Simulation summary

When WMo7N8 (#156) is calculated with PBE, the a-axis lattice constant is 5.751 Å, the length of lattice vector c is 5.674 Å, the density ρ is 9.885 g cm⁻³ and the mean NN distance is 2.150 Å.
When AgCuMn2Sb2 (#115) ((001) biaxial strain, ε = -0.75%) is calculated with PBEsol, the a-axis lattice constant is 3.917 Å, the length of lattice vector c is 6.820 Å, the density ρ is 8.327 g cm⁻³, the mean NN distance is 2.687 Å, the shortest Ag nearest-neighbour distance is 2.770 Å and the maximum distance from Ag to its first-shell neighbors is 2.918 Å.
We ran PBE on Ruddlesden-Popper strontium orthotitanate (#139) (at a pressure of 4 GPa) and found that its a-axis lattice constant is 3.885 Å, its length of lattice vector c is 12.56 Å, its density ρ is 5.030 g cm⁻³, its mean NN distance is 2.104 Å and its Ti-site bond length averaged over the 6 nearest neighbours is 1.960 Å. In experiments on Sr2TiO4 (I4/mmm) at ambient pressure, the density is 4.7 g/cm³. In experiments on Sr2TiO4 (K2MgF4 type, I4/mmm) at ambient pressure, a = 3.884, c = 12.6 Å.
We ran PBEsol on SnSiO4 (#5) (at a pressure of 2 GPa) and found that its a-axis lattice constant is 5.013 Å, its cell parameter along the b axis is 9.145 Å, its length of lattice vector c is 8.510 Å, its density ρ is 3.589 g cm⁻³, its mean NN distance is 1.701 Å and its shortest O nearest-neighbour distance is 1.622 Å.
When Ta2O5 (Pmm2) is calculated with r²SCAN, the a-axis lattice constant is 3.839 Å, the cell parameter along the b axis is 7.334 Å, the length of lattice vector c is 6.198 Å, the density ρ is 8.409 g cm⁻³, the mean NN distance is 1.937 Å and the closest interatomic contact involving tantalum is 1.920 Å. As measured, Ta2O5 (phase not stated) has a density of 8.2 g/cm³ (given as specific gravity).
When Ti3Al5 (#47) ((010) biaxial strain, ε = +1%) is calculated with PBEsol, the a-axis lattice constant is 3.921 Å, the cell parameter along the b axis is 3.967 Å, the length of lattice vector c is 8.136 Å, the density ρ is 3.655 g cm⁻³, the mean NN distance is 2.760 Å and the shortest Al nearest-neighbour distance is 2.738 Å.
We ran PBEsol on YRh3C (#221) (+3% strain applied along the [111] axis) and found that its a-axis lattice constant is 4.138 Å, its density ρ is 9.606 g cm⁻³, its mean NN distance is 2.233 Å, its shortest Rh nearest-neighbour distance is 2.069 Å, its maximum distance from Rh to its first-shell neighbors is 2.069 Å and its mean transverse strain ε_trans is -0.910 %. As measured, unstrained YRh3C (Pm-3m) has a = 4.126 Å (powder).
When rock salt germanium monosulfide (#225) is calculated with r²SCAN, the a-axis lattice constant is 5.387 Å, the density ρ is 4.447 g cm⁻³ and the mean NN distance is 2.694 Å. In the lab, GeS (amorphous) shows a density of 3.31 g/cm³ (red-brown form, specific gravity).